Formula	Symmetry	Theory	V(300 K) from an ML potential including phonons [Å³ per atom]	expt.
Tb2MgPd	Fm-3m	a learned potential, at 300 K with vibrations, on a structure that the potential relaxed and DFT didn't	23.92	-
CoSi3P4	I-42m	a learned potential, at 300 K with vibrations, on a structure that the potential relaxed and DFT didn't	17.29	-
MgPd6HgB	F-43m	a learned potential, at 300 K with vibrations, on a structure that the potential relaxed and DFT didn't	14.65	-
Ir5Zn2GeB2	P4/mbm	a learned potential, at 300 K with vibrations, on a structure that the potential relaxed and DFT didn't	12.67	-
RbPd5P3	Cmcm	a learned potential, at 300 K with vibrations, on a structure that the potential relaxed and DFT didn't	17.37	-
Lu3Pd3Bi2As	P-62m	a learned potential, at 300 K with vibrations, on a structure that the potential relaxed and DFT didn't	21.15	-
TlMo3Te3	P63/m	a learned potential, at 300 K with vibrations, on a structure that the potential relaxed and DFT didn't	25.35	volume = 25.20 Å³/atom (diffraction)
Cs2Nb3Sn5Br	R-3m	a learned potential, at 300 K with vibrations, on a structure that the potential relaxed and DFT didn't	34.61	-
Pd2Cu3Hg4In	P4/mmm	a learned potential, at 300 K with vibrations, on a structure that the potential relaxed and DFT didn't	16.47	-
LaZrP2	R-3m	a learned potential, at 300 K with vibrations, on a structure that the potential relaxed and DFT didn't	22.09	-
Ca4Pt7Ge6	Im-3m	a learned potential, at 300 K with vibrations, on a structure that the potential relaxed and DFT didn't	17.77	-
FeSi-type PdGa	-	a learned potential, at 300 K with vibrations, on a structure that the potential relaxed and DFT didn't	14.67	volume = 14.68 Å³/atom (295 K, diffraction)
Yb4Pd7Ge6	Im-3m	a learned potential, at 300 K with vibrations, on a structure that the potential relaxed and DFT didn't	17.56	-
Tm4IrHg3	Im-3m	a learned potential, at 300 K with vibrations, on a structure that the potential relaxed and DFT didn't	22.55	-
La2Al3Ge4	Cmce	a learned potential, at 300 K with vibrations, on a structure that the potential relaxed and DFT didn't	20.82	-
Cu2Se	P43212	a learned potential, at 300 K with vibrations, on a structure that the potential relaxed and DFT didn't	16.78	Cu2Se (F-43m): volume = 16.60 Å³/atom (diffraction)
VNiP	P-62m	a learned potential, at 300 K with vibrations, on a structure that the potential relaxed and DFT didn't	11.69	-
RbZr2(PO4)3	R-3c	a learned potential, at 300 K with vibrations, on a structure that the potential relaxed and DFT didn't	14.67	-
layered LiCoO2	R-3m	a learned potential, at 300 K with vibrations, on a structure that the potential relaxed and DFT didn't	8.00	volume = 8.04 Å³/atom (298 K, diffraction)
PrMg2PdZn2	Amm2	a learned potential, at 300 K with vibrations, on a structure that the potential relaxed and DFT didn't	19.92	-
Cu8P	I4/mmm	a learned potential, at 300 K with vibrations, on a structure that the potential relaxed and DFT didn't	11.91	-